Calculated properties

When TiMnTe4 [P-3m1] is calculated with HSE03, the maximum site-projected spin moment is 3.954 Bohr magnetons.

We ran r2SCAN+SOC on Hf3ZrGe4Sb4 [I4mm] (at 2 GPa) and found that its volume is 20.4 Å3/atom.

We ran DFT-HSE06 on Ga₃BP₃Sb [Amm2] (on the lattice of Al3BP3Sb) and found that its calculated direct band gap is 1.504 eV.

Measurements on unstrained CuGeO3 (orthorhombic chain germanate, Pmma) find a band gap of 3.5 eV (optical absorption). We ran optB86b-vdW+U on orthorhombic CuGeO₃ [Pmma] (+1% biaxial strain in the (001) plane, other dimensions held) (remark: not the ground state) and found that its calculated band gap is 2.10 eV.